First-principles data

With DFT-r2SCAN, we obtain for V10Cr (space group C2/m) a mean distance from the Cr site to its 8 nearest neighbours of 2.536 Å.

With MS2, we obtain for tetragonal TaSiC2 (space group P-4m2) (cell parameters taken from TiSiC2) a density of states within about 0.2 eV of the Fermi level of 0.491 states/eV per atom and a mean Fermi velocity of 4.276 10⁵ m/s.

Calculations on monoclinic CdZn4S2Te3 (space group Cm) with DFT-r2SCAN (remark: doubtful) yield a hole mass (harmonic mean over directions) of 0.267 m_e.

Calculations on triclinic C10H12N2O8S2 (space group P-1) (biaxial ε_∥ = -1%, (001) plane) with rVV10 yield a volume of 10.2 Å³ per atom. In experiments on unstrained C10H12N2O8S2 (P-1), the volume is 10.53 Å³/atom (diffraction).

With r²SCAN+D4, we obtain for corundum-type In2O3 (space group R-3c) (+4.5% shear strain between [1-100] and [11-20]) an electron effective mass of 0.19 electron masses. In experiments on unstrained In2O3 (Ia-3), the electron mass is 0.3 m_e (density-of-states).

Calculations on tetragonal La4BiS7 (space group P-4m2) (under an applied pressure of 1 GPa) with r²SCAN+SOC yield a density of states within about 0.4 eV of the Fermi level of 0.219 states/eV per atom.

Calculations on PdAuAg2 (space group P-3m1) with MACE-MPA-0 (machine-learned potential) yield a volume of 20.9 Å³ per atom.

Calculations on monoclinic La4Cd4SiGe3 (space group C2) with DFT-HSE06 yield a volume of 25.7 Å³ per atom.

Calculations on trigonal Fe5Pb (space group P-3m1) (spin polarisation off) with mBEEF yield a volume of 12.4 Å³ per atom.

With MACE-MPA-0 (machine-learned potential), we obtain for monoclinic CdHfSi2O7 (space group C2) a bulk modulus of 143 GPa.

With SCAN, we obtain for cubic PbSiO4 (space group F-43m) (cell parameters taken from SnSiO4) a calculated smallest direct gap of 2.577 eV.

With DFT-r2SCAN, we obtain for Cd2HgO3 (space group C2/m) a density of 9.615 g/cm³, a mean distance to the nearest neighbour of 2.366 Å, a lattice constant a of 17.52 Å, a lattice constant b of 3.378 Å, a lattice constant c of 5.850 Å and a β of the conventional cell of 109.2 °.

Calculations on C22H24S2 (space group P-1) with HSE06+D3 yield a lattice constant a of 4.529 Å, a lattice constant b of 7.633 Å, a lattice constant c of 13.24 Å, a density of 1.302 g/cm³, a mean distance to the nearest neighbour of 1.166 Å and a shortest distance from S to its first shell of neighbours of 1.720 Å.

Calculations on defect chalcopyrite MnGa2Se4 (uniaxial strain ∥ [001]: +0.5%) with DFT-r2SCAN yield a calculated band gap of 1.65 eV. As measured, unstrained MnGa2Se4 (defective chalcopyrite, I-4) has a band gap of 2.67 eV (single crystal, 0 K, temperature-dependent optical absorption).

Calculations on monoclinic AgAuPbO2 (space group C2/c) with DFT-PBEsol yield a calculated smallest direct gap of 0.725 eV.

Calculations on MnIr3O8 (space group R-3m) with LDA (VWN) yield a calculated band gap of 0.00 eV.

With r²SCAN+rVV10, we obtain for monoclinic Ag4Fe2Sn2Se7S (space group Pm) a magnetic moment of 0.00 μB per atom.

Calculations on trigonal SnMo3Se2Te6 (space group P3m1) with N12 yield a density of states within about 0.4 eV of the Fermi level of 0.275 states/eV per atom.

Calculations on trigonal WMo2Si2C5 (space group P3m1) with SevenNet-l3i5 (machine-learned potential) yield a volume of 11.7 Å³ per atom.

With DFT-r2SCAN, we obtain for orthorhombic Ru3Ir4Co (space group Amm2) a density of 17.32 g/cm³, a mean distance to the nearest neighbour of 2.635 Å, a lattice constant a of 3.784 Å, a lattice constant b of 7.578 Å, a lattice constant c of 7.561 Å and a mean distance from the Ir site to its 12 nearest neighbours of 2.683 Å.

Calculations on tetragonal Ta2C (space group I4/mcm) (cell parameters taken from Mn2C) with MS1 yield a density of states within about 0.2 eV of the Fermi level of 0.233 states/eV per atom.

Calculations on PdTe2 (space group P-3m1) (+3% biaxial strain in the (10-10) plane) with DFT (LDA) yield a volume of 24.3 Å³ per atom. In the lab, unstrained PdTe2 (P-3m1) shows a volume of 23.90 Å³/atom (113 K, diffraction).

With LAK, we obtain for MoNi2Cu (space group P4/mmm) a density of states within about 0.2 eV of the Fermi level of 0.695 states/eV per atom and a mean Fermi velocity of 3.787 10⁵ m/s.

Calculations on monoclinic PtAg5 (space group C2/m) with SevenNet-0 (machine-learned potential) (remark: without LO-TO splitting) yield a highest zone-center phonon of 163 cm⁻¹.